formula  space group  method  atomic volume [Å³ per atom]  observed
Lu₇GeNb₇WO₃₂  No. 1  r2SCANh  11.9  -
Ga₂MgTe₄  No. 82  r2SCAN+rVV10  31.9  -
HfZrO2S2  P21  r2SCAN  15.4  -
CsSn2Br5  I4/mcm  r2SCAN+rVV10  33.8  volume 34.36 Å³/atom (diffraction)
Sn₄In₈Zn₃TcSb₁₆  No. 115  r2SCAN+rVV10  32.9  -
Ti₂ZrN₃  No. 12  r2SCAN  10.4  -
AlPt₅Th  No. 123  r2SCAN  17.7  -
cesium hexafluorotantalate  No. 148  r2SCAN  18.1  -
Na2FeS3  P21  r2SCAN  21.7  -
RhScGe  No. 46  r2SCAN  16.4  -
Zr₉GeTe₁₅  No. 156  r2SCAN  30.8  -
CdZn2Sn3N6  Pc  r2SCAN+rVV10  14.0  -
AuFe₇B₇  No. 63  r2SCAN  8.7  -
Ga₂Rh₂Ti  No. 164  r2SCAN  15.9  -
V₂K₂O₅  No. 55  r2SCAN  15.3  -
Hf2TaAlC2  P63/mmc  r2SCAN  14.5  -
Zr2Tc2C3  C2/m  PBE0  12.5  -
zirconium trichloride  No. 193  r2SCAN+D3  26.5  ZrCl3 (C2/m): volume 40.84 Å³/atom (diffraction)
Cu₂SiS₃  No. 36  r2SCAN  17.4  -
Ti₄SrBa₃O₁₂  No. 107  r2SCAN  12.7  -
selenium trioxide  No. 167  r2SCAN+rVV10  9.4  SeO3 (P-421c): volume 15.32 Å³/atom (diffraction)
Sn₆InCd₆Ag₁₄GdTe₁₄Se₁₄  No. 1  r2SCAN+rVV10  30.5  -
LuScO3  R-3  r2SCAN  12.6  -
Ir₄LaCsGe₂Si₂  No. 123  r2SCAN  21.4  -
CoW₃B₃  No. 63  r2SCAN  10.2  volume 10.24 Å³/atom (diffraction)
ScGaTeO6  P321  r2SCAN+rVV10  11.0  -
Rb2NaLi4SbTe2  I4/mmm  HSE06+D3  24.7  -
Ge₅Te₂  No. 164  r2SCAN+rVV10  26.2  -
TiNi₈Y₇OF₃₉  No. 3  r2SCAN+U  14.0  -
Bi2CuO4  Pbam  r2SCAN+rVV10  16.1  Bi2CuO4 (P4/ncc): volume 14.96 Å³/atom (2 K, diffraction)
Ca2AuSi3  Fmmm  r2SCAN  21.2  -
Y2TcRh5B2  I4/mmm  r2SCAN  14.7  -